First-principles data

| Formula | Space group | Case | expt. | Method | Result |
|---|---|---|---|---|---|
| InGaZnO4 | R3m | -2.4% uniaxial strain along [0001] | - | DFT-PBEsol | E(ε) − E(0) 3.848 meV per atom; applied uniaxial stress (σ > 0 for tension) -4.176 GPa |
| hafnium zirconium titanium oxide (HfZr2TiO8) | C222 | +1.2% biaxial strain in the (001) plane | - | DFT-r2SCAN | calculated E_g 3.51 eV |
| VOCl | Pmmn | +2.25% biaxial strain in the (001) plane | unstrained VOCl (Pmmn): volume = 16.44 Å³/atom (diffraction) | r²SCAN+rVV10 | average volume per atom 16.7 Å³/atom |
| indium arsenide (InAs) | - | - | a = 6.058 Å (298 K), density = 5.667 g/cm³ (cubic, 300 K) | DFT-PBEsol | a-axis lattice constant 6.091 Å; density 5.577 g/cc; nearest-neighbor distance averaged over all atoms 2.638 Å; shortest interatomic distance involving In 2.638 Å |
| Sn2TeS | P4/mmm | - | - | rev-vdW-DF2 | ΔH_f -0.36 eV per atom |
| KCr4V3O12 | R-3 | - | - | DFT-r2SCAN | largest atomic spin magnetic moment 3.090 Bohr magnetons |
| calcium fluoride (CaF2) | P4/mmm | - | CaF2 (fluorite, Fm-3m): smallest direct gap = 11.7 eV (single crystal, Γ15-Γ1 interband transition, above exciton peak, reflection spectra) | DFT-PBEsol | calculated direct gap E_g,dir 5.665 eV |
| sodium manganese antimonide (NaMnSb) | P4/nmm | +2% uniaxial strain along [110] | - | DFT-PBEsol | average volume per atom 23.2 Å³/atom |
| magnesium zinc oxide (MgZnO2) | P3m1 | P3m1 order with 33% unlike pairs | - | MACE-MPA-0+D3(BJ) (machine-learned potential) | ΔH_f -2.21 eV per atom |
| MnFePtPd intermetallic | Pmmm | - | - | SevenNet-l3i5 (machine-learned potential) | bulk modulus B_0 138 GPa |
| Ga2In4P5As | Pm | +1% biaxial strain in the (100) plane | - | DFT-PBE | maximum distance from In to its first-shell neighbors 2.683 Å; relative change in the (100) interplanar spacing -0.990 % |
| NbTaCN | P6_3mc | -1.6% biaxial strain in the (0001) plane | - | DFT-PBEsol | average volume per atom 10.7 Å³/atom |